Calculated properties

According to r2SCAN, MnGaSn (I4/mmm) has an incompressibility of 67 GPa.

According to HSE06, half-Heusler LaPdBi has a computed band gap of 0.48 eV. When it is measured, the band gap is 0.05 eV (polycrystal, thermal activation of resistivity above room temperature).

At the r2SCAN+rVV10 level, tetragonal TlCe2O2 (No. 139) shows a mass density of 8.00 g/cm³, an E_hull (compound itself excluded from the hull) of -23 meV atom⁻¹, a crystal binding energy relative to isolated atoms of 5.96 eV atom⁻¹ and an electronic density of states at the Fermi level N(EF) of 0.94 per eV per atom.

According to r2SCAN, the (210) surface of orthorhombic Sc2ZrCo (No. 62) (no spin) has a specific surface energy of 1.59 J/m2.

According to r2SCAN+U+rVV10, the (100) surface of monoclinic CuMn2O5 (No. 15) has a specific surface energy of 1.20 J/m2.

According to OFR2, cubic V3Zn (No. 223) has a volume of 13.3 A^3/atom.

According to r2SCAN, the (010) surface of monoclinic Hf2TiN2 (No. 12) has an E_vac − EF of 3.39 eV.

At the r2SCAN+rVV10 level, rhombohedral Cs4InI5 (No. 166) shows a ΔHf of -1.52 eV atom⁻¹.

At the r2SCAN level, the (111) surface of tetragonal Ti3Ge2 (No. 127) shows an E_vac − EF of 4.25 eV.

According to the study of a defect (r2SCAN+rVV10, against HSE06's band edges, with one trapped carrier's self-interaction removed), a copper-for-mercury substitution (CuHg) in orthorhombic HgZn3Te4 (No. 31) has a ΔEf of the defect at midgap under optimal growth conditions for its formation of -0.05 eV and a ΔHf of the defect at EF = E_VBM + Eg/2 on its energetically preferred site, in its most favorable growth limit of -0.05 eV.

According to r2SCAN, rhombohedral Hf6AlN (No. 148) has an incompressibility of 131 GPa.

At the the study of a defect (r2SCAN, against HSE06's band edges) level, the magnesium interstitial (Mg(i)) in orthorhombic SnGeO4 (No. 65) shows a ΔEf of the defect at midgap under optimal growth conditions for its formation of 0.45 eV and an interstitial formation energy at mid-gap (elemental reference) of -3.13 eV.

At the DD-RSH-CAM with spin-orbit coupling level, ilmenite CdSnO3 (R-3) shows a computed Eg^dir − Eg (DD-RSH-CAM) of 0.05 eV.

At the r2SCAN level, Heusler Ru2MnGe shows a magnetic moment per atom of 0.00 μB per atom.

At the r2SCAN+rVV10 level, the (10-11) surface of hexagonal KPt6TlB2 (No. 191) shows a specific surface energy of 1.32 J/m2.

According to r2SCAN, the (01-18) surface of rhombohedral Sr4Ti3Nb2O15 (No. 166) has a specific surface energy of 1.16 J/m2.